Simulation summary

compound	space group	system	experimental value	method	remark	result
Li₂LaAlO₄	I-42m	point defect Cd_Li, 1 in 8	-	DFT-HSE06	-	calculated largest energy gap near the Fermi level 3.699 eV; calculated energy gap between occupied and unoccupied states 0.576 eV; total magnetization of the cell 1 μ_B; max. atomic spin moment m_s 0.160 μ_B
Ag₄TeO₄S	P2₁3	point defect Fe_Ag (6-fold site), 1 in 16	-	CAM-B3LYP	doubtful	calculated largest energy gap near the Fermi level 2.656 eV; calculated energy gap between occupied and unoccupied states 2.656 eV
ordered Sn₀.₅GeSi₁.₅N₄	R-3m	point defect As_N (next to 1 Ge and 3 Si), 1 in 16	-	evGW0@r2SCAN	-	calculated largest energy gap near the Fermi level 1.467 eV; calculated energy gap between occupied and unoccupied states 1.467 eV
LiBaInCl₆	P312	point defect Oᵢ⁰, 27-atom cell	-	DFT-r2SCAN	-	calculated largest energy gap near the Fermi level 3.465 eV; calculated energy gap between occupied and unoccupied states 3.465 eV
NaBaAgSnS4	I-4	neutral Ba vacancy, 32-atom cell	-	DFT-HSE06	-	calculated largest energy gap near the Fermi level 2.230 eV; calculated energy gap between occupied and unoccupied states 0.000 eV
ordered PbSe₀.₅Te₀.₅	C2/m	-	PbSe0.5Te0.5 (alloy, Fm-3m): band gap = 0.3 eV (300 K, optical gap)	DFT-HSE06	doubtful: the cells may differ in a second way, such as a distortion that only some of them made, so their differences needn't come from the stated change	calculated largest energy gap near the Fermi level 0.992 eV
RbKAuP	Ama2	-	-	DFT-HSE06	-	calculated largest energy gap near the Fermi level 1.549 eV; calculated energy gap between occupied and unoccupied states 1.549 eV
Hg6SSe5	C2	I substituting for Se (site 2 of 3), 1 in 15	-	HSE06+D3(BJ)	-	calculated largest energy gap near the Fermi level 1.071 eV; calculated energy gap between occupied and unoccupied states 0.000 eV
In2GaAlAs4	P3m1	Cd substituting for In (site 1 of 2), 1 in 8	-	DFT-HSE06	-	calculated largest energy gap near the Fermi level 0.539 eV; calculated energy gap between occupied and unoccupied states 0.000 eV
Ba₃Sc₂Sb₄	C2/m	-	-	DFT-HSE06	-	calculated largest energy gap near the Fermi level 0.424 eV; calculated energy gap between occupied and unoccupied states 0.424 eV
MgAu₂F₈	P2₁/c	point defect Ag_Mg, 1 in 4	-	DFT-r2SCAN	-	calculated largest energy gap near the Fermi level 1.535 eV; calculated energy gap between occupied and unoccupied states 0.619 eV
NbVO₅	Pnma	point defect Sn_Nb, 1 in 4	-	DFT-HSE06	-	calculated largest energy gap near the Fermi level 3.358 eV; calculated energy gap between occupied and unoccupied states 0.000 eV